First-principles data

rSCAN run on Cd₆Se₃Te₂S (space group P31m) (remark: doubtful: it includes the strain energy of another functional's geometry) finished: mixing enthalpy with respect to P3m1 Cd₂SeTe and P3m1 Cd₂SeS = -3.667 meV per atom
MACE-MPA-0 (machine-learned potential) run on Ca₂CdO₃ (space group Immm) finished: modulus of rigidity (Hill average) = 59.70 GPa, aggregate Young's modulus Y (VRH) = 150.7 GPa, polycrystalline Poisson's ratio ν (Hill average) = 0.262, polycrystalline longitudinal sound velocity = 6.215 km/s, shear sound speed (polycrystalline) = 3.528 km/s, Debye temperature from elastic constants = 485.9 K
HSE06+BSE run on tetragonal CHN (space group I4mm), at 6 GPa finished: binding energy Eb of the lowest-energy direct exciton = 2.268 eV, lowest optically allowed excitonic transition energy = 6.250 eV, index of refraction n at a wavelength of 589 nm accounting for electron-hole attraction = 1.821
PBEsol run on Ti3Zn6Si2Ge (space group C2/m) finished: heat of formation = -0.36 eV atom⁻¹
SCAN run on B6Ge (space group R-3m) (remark: doubtful: it includes the strain energy of another functional's geometry) finished: heat of formation = 0.07 eV atom⁻¹
PBEsol run on CaCdGe (space group P4/nmm) (remark: without LO-TO splitting) finished: highest phonon wavenumber at q = 0 (without LO–TO splitting) = 186 cm^-1
AK13 run on CdAlAsS (space group R3m) finished: electron band mass = 0.26 mₑ
HSE06 run on NaZr₂BiTe₂ (space group R3̄m), at 1.5 GPa finished: average volume per atom = 27.0 Å^3/atom
PBEsol run on ordered BeCdSe₀.₅S₁.₅ (space group Pm) finished: heat of formation = -0.77 eV atom⁻¹
LDA run on KLiZrF₆ (space group P312) finished: bulk modulus B0 = 34 GPa
PET-OMat-S (machine-learned potential) run on chalcopyrite-type CuPN₂, +0.75% uniaxial strain along [110] finished: Tr(κL)/3 at room temperature = 9.414 W/m-K, in-plane (⊥ c) lattice thermal conductivity at room temperature = 8.025 W/m-K, κph ∥ c at room temperature = 12.19 W/m-K, average lattice thermal conductivity of the isotopically pure crystal at room temperature = 9.442 W/m-K
HSE06 run on La₆IrO₁₂ (space group R3̄), +1.6% uniaxial strain along [0001] finished: average volume per atom = 16.0 Å^3/atom
SevenNet-l3i5 (machine-learned potential) run on CuAl2Si (space group P63/mmc) (remark: doubtful: it relaxed to a cell whose proportions differ from the given one's by over 8%; without LO-TO splitting) finished: highest phonon wavenumber at q = 0 (without LO–TO splitting) = 356 cm^-1
PET-OMat-S (machine-learned potential) run on BaFe2PAs (space group I4mm), +0.75% uniaxial strain along [100] finished: average volume per atom = 19.3 Å^3/atom
r2SCAN run on HfPdGe₂ (space group P4/mmm) finished: DOS near EF (about ±0.2 eV) = 0.485 states/eV per atom, avg. Fermi velocity vF = 6.040 10⁵ m/s, free-carrier plasma energy averaged over all directions = 6.282 eV, intraband plasma frequency ωp (E ∥ ab) = 5.771 eV, free-carrier plasma energy in the c direction = 7.196 eV, direction-averaged resistivity scaling figure of merit (ρ0λ) = 9.320 10⁻¹⁶ Ω m²
r2SCAN run on chalcopyrite Ga₀.₅Al₀.₅P (remark: without LO-TO splitting) finished: highest phonon wavenumber at q = 0 (without LO–TO splitting) = 445 cm^-1
EAM (force field) run on Zr2TiAu (space group P4/mmm), +1.6% biaxial strain in the (100) plane, other dimensions held finished: lowest optical phonon frequency at Γ (imaginary shown as negative) = 63.37 cm^-1
HSEsol run on RuCu2Al (space group Pmmm) finished: calculated VBM–CBM gap = 0.00 eV
r2SCAN run on BiCuO4 (space group Cmmm), -0.5% biaxial strain in the (001) plane finished: average volume per atom = 11.6 Å^3/atom
mBEEF run on ordered W₀.₇₅Mo₀.₂₅ (space group Fm3̄m) finished: average volume per atom = 15.4 Å^3/atom
SCAN+rVV10 run on Ba₄H₄ICl₃ (space group I4mm) finished: calculated smallest direct gap = 3.535 eV
r²SCAN+D3(BJ) run on ZnBi2Te (space group R3m) finished: crystallographic density Dx = 7.559 g/cm3, average nearest-neighbour interatomic distance = 2.767 Å, lattice parameter along the a axis = 4.344 Å, lattice parameter c = 24.64 Å, avg. 1NN shell distance (Bi site) = 2.980 Å
PBEsol run on Mg2GeSiN4 (space group I-4) finished: second-order elastic constant C33 = 183.6 GPa, second-order elastic constant C44 = 149.8 GPa, polycrystalline Poisson's ratio ν (Hill average) = 0.279, polycrystalline longitudinal sound velocity = 8.604 km/s, shear sound speed (polycrystalline) = 4.767 km/s, Debye temperature from elastic constants = 707.1 K
HSE06 run on Y₂Au₂Sn (space group Immm) finished: DOS near EF (about ±0.2 eV) = 0.608 states/eV per atom
BEEF-vdW run on Cs2PbCl2At2 (space group I4/mmm) (remark: without LO-TO splitting) finished: highest phonon wavenumber at q = 0 (without LO–TO splitting) = 99 cm^-1
PBEsol run on Pb2AlNbO6 (space group P4/mmm) finished: heat of formation = -2.25 eV atom⁻¹
HSE12s run on AlGaTe₃ (space group Cc), -1% biaxial strain in the (100) plane (remark: without LO-TO splitting) finished: highest phonon wavenumber at q = 0 (without LO–TO splitting) = 349 cm^-1
PBE0-1/3 run on Ca₂SeH₂ (space group P3̄m1) finished: average volume per atom = 18.7 Å^3/atom
optB88-vdW run on RbTlO2 (space group R-3m), on the lattice of RbLaO2 finished: calculated VBM–CBM gap = 0.41 eV
r2SCAN run on ordered Mg₀.₅Cd₀.₂₅Hg₀.₂₅Se (space group Pm) finished: average volume per atom = 28.8 Å^3/atom
r2SCAN run on monoclinic ZrO₂ (space group P2₁/c) finished: calculated smallest direct gap = 4.174 eV [measured: smallest direct gap 5.3 eV (monoclinic, electron energy loss spectroscopy)]
PBEsol run on Ti₃Mg₂ (space group R3̄m), -0.8% biaxial strain in the (0001) plane finished: net magnetic moment μ = 0.39 Bohr magnetons per atom